DFT results

InO(OH) (#31); HSE; average volume per atom: 10.0 Å³/atom; vs experiment: volume 9.80 Å³/atom (diffraction)
SnO₂ (#62); r²SCAN; average volume per atom: 13.2 Å³/atom; vs experiment: SnO2 (P42/mnm): volume 11.92 Å³/atom (diffraction)
Cd₅(SH)₂S₃BrCl (#36); HSE06+D3; average volume per atom: 23.6 Å³/atom
CuInSi₂O₆ (#15); r²SCAN; average volume per atom: 11.6 Å³/atom
CaHf₂N₂ (#12); r²SCAN; average volume per atom: 15.1 Å³/atom
Al₁₅Ti₈NbO₄₀ (#6); HSE; average volume per atom: 10.3 Å³/atom
ScIrTe (F-43m); r²SCAN; average volume per atom: 20.8 Å³/atom
CdIn₃₂Sn₈S₃₁ (#1); HSEsol; average volume per atom: 26.3 Å³/atom
CaTi2N3 (P-3m1); r2SCAN+rVV10; average volume per atom: 10.7 Å³/atom
ScSe3 (P4/ncc); rev-vdW-DF2; average volume per atom: 21.5 Å³/atom
AgZn₂RhO₄ (#164); HSE; average volume per atom: 12.4 Å³/atom
Mg₂MnN₂ (#12); r2SCAN+rVV10; average volume per atom: 11.8 Å³/atom
Ge(CN₂)₂ (#118); r²SCAN; average volume per atom: 16.4 Å³/atom
Zr₃₆WAl₁₇C₁₈ (#187); r²SCAN; average volume per atom: 17.3 Å³/atom
PrIr₂B₂ (#70); r²SCAN; average volume per atom: 15.2 Å³/atom
MgCuAs (#129); r²SCAN; average volume per atom: 16.4 Å³/atom; vs experiment: volume 16.31 Å³/atom (diffraction)